Computed values

At the PBEsol level, O substituting for N (next to 3 Ta and 3 W) in TiTaWN3 (P3m1) (1 in 12) shows a mean density of states in a window of roughly ±0.4 eV centred on EF of 0.275 states/eV per atom.

At the PBEsol level, monoclinic WIr₃O₈ (P2/m) shows a mean density of states in a window of roughly ±0.4 eV centred on EF of 0.509 states/eV per atom.

At the r²SCAN level, the neutral point defect V_Mg (10-fold site) in monoclinic Sr₃Mg₃N₄ (P2/m) (30-atom cell) (remark: doubtful) shows a mean density of states in a window of roughly ±0.4 eV centred on EF of 0.330 states/eV per atom.

According to PBEsol, the neutral point defect V_Al (site 3 of 3) in orthorhombic MgAl₂ (Cmmm) (36-atom cell) has a mean density of states in a window of roughly ±0.4 eV centred on EF of 0.419 states/eV per atom.

At the PBE level, monoclinic Cd₃SeTe₂ (C2) (remark: doubtful: the average over energy may be far from the value at the Fermi level itself, and can even change the other way) shows a mean density of states in a window of roughly ±0.4 eV centred on EF of 0.012 states/eV per atom.

At the PBEsol level, the point defect O_N (site 3 of 3) in monoclinic Hf₃Zr₂N₅ (C2/m) (6.67% O) shows a mean density of states in a window of roughly ±0.4 eV centred on EF of 0.316 states/eV per atom.

At the GFN1-xTB (tight binding) level, the neutral point defect V_Ge (site 6 of 11) in trigonal Ge₁₁C (P3m1) (36-atom cell) shows a mean density of states in a window of roughly ±0.4 eV centred on EF of 0.280 states/eV per atom.

At the PBE+D3(BJ) level, the neutral point defect V_Se (site 1 of 3) in trigonal LiTi₃Se₆ (P3̄m1) (30-atom cell) shows a mean density of states in a window of roughly ±0.4 eV centred on EF of 0.523 states/eV per atom.

According to r²SCAN, the neutral point defect V_Te in hexagonal manganese(II) telluride (36-atom cell) has a mean density of states in a window of roughly ±0.4 eV centred on EF of 0.267 states/eV per atom, a spin polarization ratio near the Fermi energy of -1.13 %, a total spin moment per cell of 0.220 Bohr magnetons and a highest spin moment of any atom of 4.317 Bohr magnetons.

According to r2SCAN+rVV10, the neutral point defect V_F in cubic CoTiF₆ (Fm3̄m) (32-atom cell) (remark: not the ground state) has a mean density of states in a window of roughly ±0.4 eV centred on EF of 0.364 states/eV per atom, a spin polarization ratio near the Fermi energy of -62.26 %, a total spin moment per cell of 11 Bohr magnetons and a highest spin moment of any atom of 2.539 Bohr magnetons.

According to r2SCAN+rVV10, tetragonal TiTaO₄ (I4₁md) has a mean density of states in a window of roughly ±0.4 eV centred on EF of 0.217 states/eV per atom, a spin polarization ratio near the Fermi energy of 79.81 % and a highest spin moment of any atom of 0.614 Bohr magnetons.

According to revPBE, Ta substituting for Zr in HfZr2Ti2N5 (C2/m) (16.7% Ta) has a mean density of states in a window of roughly ±0.4 eV centred on EF of 0.376 states/eV per atom.

At the AM05 level, Mn2AlB2 MAB phase (Cmmm) shows a mean density of states in a window of roughly ±0.4 eV centred on EF of 0.665 states/eV per atom, a spin polarization ratio near the Fermi energy of 2.10 % and a highest spin moment of any atom of 0.058 Bohr magnetons. Measurements on Mn2AlB2 (Cmmm) find an ordered moment of 0.71 μB (for Mn, 1.6 K, neutron powder diffraction).

According to SCAN, cubic Mg₃ZnSe₄ (Pm3̄m) (remark: doubtful) has a mean density of states in a window of roughly ±0.4 eV centred on EF of 0.038 states/eV per atom.

According to optB88-vdW, the point defect Sb_W in δ-tungsten mononitride (25% Sb) has a mean density of states in a window of roughly ±0.4 eV centred on EF of 0.366 states/eV per atom.

According to PBE+D3, hcp zinc (101̄0) (P6₃/mmc) (11.4 Å film) has a mean density of states in a window of roughly ±0.4 eV centred on EF of 0.278 states/eV per atom.

According to rev-vdW-DF2, trigonal YSc₂N₃ (P3̄m1) has a mean density of states in a window of roughly ±0.4 eV centred on EF of 0.037 states/eV per atom.

At the PBE level, the neutral point defect Ni_C in tetragonal CaHfNi₂C₂ (P4̄m2) (24-atom cell) shows a mean density of states in a window of roughly ±0.4 eV centred on EF of 0.535 states/eV per atom.

According to PBE+D3(BJ), Ta3VSe8 (C2/m) has a mean density of states in a window of roughly ±0.4 eV centred on EF of 0.433 states/eV per atom.

According to r²SCAN, monoclinic In₂V₂O₃S₃ (C2) has a mean density of states in a window of roughly ±0.4 eV centred on EF of 0.255 states/eV per atom, a spin polarization ratio near the Fermi energy of 96.16 % and a highest spin moment of any atom of 1.457 Bohr magnetons.

According to PBEsol, the point defect P_As in ThCr2Si2-type BaRh₂As₂ (I4/mmm) (1 in 10) has a mean density of states in a window of roughly ±0.4 eV centred on EF of 0.647 states/eV per atom.

At the LDA level, the point defect Bi_Te (next to 3 Mo) in hexagonal TiMoTe₄ (P6̄m2) (1 in 16) shows a mean density of states in a window of roughly ±0.4 eV centred on EF of 0.607 states/eV per atom.

According to LDA, the point defect C_P (site 1 of 2) in monoclinic Pb₂Ti₂P₃F₃ (P2/m) (1 in 9) has a mean density of states in a window of roughly ±0.4 eV centred on EF of 0.409 states/eV per atom.

At the r²SCAN level, the point defect In_Ge (7-fold site) in tetragonal NaGe₅ (P4̄2₁m) (10% In) (remark: doubtful) shows a mean density of states in a window of roughly ±0.4 eV centred on EF of 0.204 states/eV per atom.